Q: What does r2SCAN give for CdHg2Te2Se (Cmc2_1, no. 36)?
A: The average volume per atom is 33.3 Å^3/atom.

Task: estimate the r2SCAN result for Pd8Co (I4/mmm, no. 139).
Answer: average volume per atom 14.6 Å^3/atom

Q: What does rev-vdW-DF2 give for As2TeSe2 (C2/m, no. 12)?
A: The average volume per atom is 25.6 Å^3/atom.

Task: estimate the r2SCAN+rVV10 result for Be2CdSe3 (Cmc2_1, no. 36).
Answer: average volume per atom 20.1 Å^3/atom

Task: estimate the r2SCAN result for MgCa2SrSi2O8 (P-3, no. 147).
Answer: average volume per atom 12.0 Å^3/atom

Q: What does r2SCAN give for Sn3SrS4 (Pm, no. 6)?
A: The average volume per atom is 25.5 Å^3/atom.

Q: What does r2SCAN+rVV10 give for ZnLiNaTe2 (P3m1, no. 156)?
A: The average volume per atom is 25.7 Å^3/atom.

Task: estimate the r2SCAN result for CrNb2B2 (P4/mbm, no. 127).
Answer: average volume per atom 11.4 Å^3/atom

Task: estimate the r2SCAN result for tetragonal spinel copper manganite.
Answer: average volume per atom 10.2 Å^3/atom
As measured, CuMn2O4 (Fd-3m) has a volume of 10.25 Å³/atom (diffraction).

Q: What does r2SCAN give for Be5Hf (P6/mmm, no. 191)?
A: The average volume per atom is 10.1 Å^3/atom.

Task: estimate the r2SCAN result for Sc2Ni (Fd-3m).
Answer: average volume per atom 18.3 Å^3/atom

Task: estimate the r2SCAN result for V2H (divanadium hydride) (C2/m, no. 12).
Answer: average volume per atom 9.5 Å^3/atom

Task: estimate the r2SCAN result for Rh3Mn (Pm-3m, no. 221).
Answer: average volume per atom 13.7 Å^3/atom

Task: estimate the r2SCAN result for CaMgO2 (calcium magnesium oxide) (Pmmn, no. 59).
Answer: average volume per atom 11.6 Å^3/atom

Task: estimate the HSE06 result for V2In2O7 (C2/m, no. 12).
Answer: average volume per atom 13.3 Å^3/atom

Task: estimate the r2SCAN result for Sn3Se3S (P21/m).
Answer: average volume per atom 27.2 Å^3/atom